DFT results

crystal & space group & case & measured & theory & remark & result \\
\hline
Ca2WTiO6 & C2/m, No. 12 & - & - & r²SCAN+rVV10 & - & formation enthalpy -3.1 eV atom⁻¹ \\
Sr2LiAl7 & P-4m2, No. 115 & - & - & OFR2 & - & formation enthalpy -0.3 eV atom⁻¹ \\
AgCuZnSiTe4 & I-4 & - & - & PBEsol & - & incompressibility 53 GPa \\
Hf3PtS2Se6 & P2/m, No. 10 & +0.5% uniaxial strain along [010] & - & rev-vdW-DF2 & - & E_strain 0.209 meV atom⁻¹; applied uniaxial stress (σ > 0 for tension) 0.625 GPa \\
BaFe4O7 & P6_3/m, No. 176 & +2.25% uniaxial strain along [1-100] & unstrained BaFe4O7 (P63/m): a = 5.16, c = 13.811 Å (diffraction) & HSE06 & not the ground state & lattice parameter c 13.78 Å; ρ_calc 4.829 g/cc; average nearest-neighbor distance ⟨dNN⟩ 1.979 Å; minimum first-shell distance around Fe 1.868 Å; longest Fe bond length in the first coordination shell 2.093 Å; mean ε_trans -0.747 % \\
MgBi4O8 & P-1, No. 2 & - & - & r²SCAN+D3(BJ) & - & theoretical smallest direct gap 0.983 eV \\
Ta2WMo5 & I4/mmm & - & - & PBEsol & - & density of states N(E) averaged over approximately EF ± 0.2 eV 0.494 states/eV per atom; shear modulus (VRH average) 121.5 GPa; Hill Young's modulus EH 316.9 GPa; second-order elastic constant C11 421.3 GPa; second-order elastic constant C12 221.6 GPa; second-order elastic constant C13 166.8 GPa \\
TiNb2AlC2 & P6_3/mmc, No. 194 & - & - & HISS & - & theoretical bandgap energy 0.0 eV \\